1. HgCd3SeTe3 [Cm]: r²SCAN V/N 33.7 A^3/atom
2. hexagonal boron monoselenide (BSe) [P6₃/mmc, hexagonal]: rev-vdW-DF2 V/N 13.5 A^3/atom
3. TiCr2 [Fd-3m], +2.4% uniaxial strain along [111]: GGA-PBEsol V/N 13.1 A^3/atom; vs experiment: unstrained TiCr2 (P63/mmc): volume 14.05 Å³/atom (diffraction)
4. monoclinic TiRh₂Al₅ [Cm, monoclinic]: r²SCAN+D3(BJ) V/N 14.6 A^3/atom
5. rhombohedral Bi₃AlO₆ [R3, rhombohedral], at 9 GPa: CHGNet 0.3.0 (machine-learned potential) V/N 13.1 A^3/atom
6. tetragonal In₄N₂AsSb [P4̄m2, tetragonal], +0.5% uniaxial strain along [100]: r²SCAN V/N 22.7 A^3/atom
7. orthorhombic InGa₃PNAs₂ [Pmm2, orthorhombic]: GGA-PBEsol V/N 19.9 A^3/atom
8. CoNi3Cu4 [Cmm2]: GGA-PBEsol V/N 10.8 A^3/atom